Computed values

## ScCo2Sn (space group Fm-3m)
DFT (PBEsol) results
DOS within ~0.4 eV of EF: 0.550 states/eV per atom
spin polarization near EF: 31.34 %
largest local spin magnetic moment μ_spin: 0.620 μB
measured: ordered moment 0.55 μB (for Co, magnetization at 5 K)

## Co8BC3 (space group C2/m)
HSE06 hybrid DFT results
DOS within ~0.4 eV of EF: 0.199 states/eV per atom
spin polarization near EF: -34.79 %
largest local spin magnetic moment μ_spin: 1.322 μB

## TiTa3V8 intermetallic (space group P3m1, trigonal)
vdW-DF3-opt2 results
DOS within ~0.4 eV of EF: 1.216 states/eV per atom

## lanthanum tin germanide (La2SnGe2) (space group P4/mbm, tetragonal)
revTPSS results
DOS within ~0.4 eV of EF: 0.459 states/eV per atom

## titanium tantalum carbide (Ti3Ta2C4) (space group C2/m, monoclinic), Nb at the Ta position (NbTa), 1 in every 6 substituted
HSE06 hybrid DFT results
DOS within ~0.4 eV of EF: 0.261 states/eV per atom

## Ni6CuIn5 intermetallic (space group P-6m2, hexagonal), Ga at the In position (GaIn) (site 2 of 4), 1 in every 15 substituted
r2SCAN meta-GGA results
DOS within ~0.4 eV of EF: 0.515 states/eV per atom

## yttrium iridium gold silicide (Y2Ir3AuSi4) (space group C222, orthorhombic), Ge at the Si position (GeSi) (site 2 of 3), 1 in every 12 substituted
r2SCAN meta-GGA results
DOS within ~0.4 eV of EF: 0.474 states/eV per atom

## B20 NiSi (space group P213), Rh substituting for Si, 1 in 16
DFT (PBEsol) results
DOS within ~0.4 eV of EF: 0.347 states/eV per atom

## magnesium bismuth oxide (Mg2BiO4) (space group I41/amd, tetragonal), neutral C in an interstitial position (C_i), 28 atoms/cell
DFT (PBEsol) results
DOS within ~0.4 eV of EF: 0.001 states/eV per atom

## titanium niobium silicide (Ti2NbSi6) (space group C222, orthorhombic), Bi at the Si position (BiSi) (14-fold site), 1 in every 24 substituted
r²SCAN+SOC results
DOS within ~0.4 eV of EF: 0.298 states/eV per atom

## CaLaY2Ru intermetallic (space group P4/mmm, tetragonal), neutral Ca-site vacancy (VCa), 30 atoms/cell
HSE06 hybrid DFT results
DOS within ~0.4 eV of EF: 0.765 states/eV per atom

## Nb4GeC2Sb (space group P-6m2, hexagonal), neutral C-site vacancy (VC), 32 atoms/cell
r2SCAN meta-GGA results
DOS within ~0.4 eV of EF: 0.429 states/eV per atom

## PdNi3GeSi3 (space group R3, rhombohedral), Pt at the Pd position (PtPd), 1 in every 4 substituted
SG4 results
DOS within ~0.4 eV of EF: 0.401 states/eV per atom

## RuCoNi6Si8 (space group Pm)
r²SCAN+rVV10 results
DOS within ~0.4 eV of EF: 0.274 states/eV per atom

## Ir2ZnGa intermetallic (space group Fm-3m, cubic), neutral Ir-site vacancy (VIr), 32 atoms/cell
DFT-LDA results
DOS within ~0.4 eV of EF: 0.345 states/eV per atom

## CoAlSi (space group F-43m), neutral Si vacancy, 24-atom cell
vdW-DF3-opt1 results
DOS within ~0.4 eV of EF: 0.620 states/eV per atom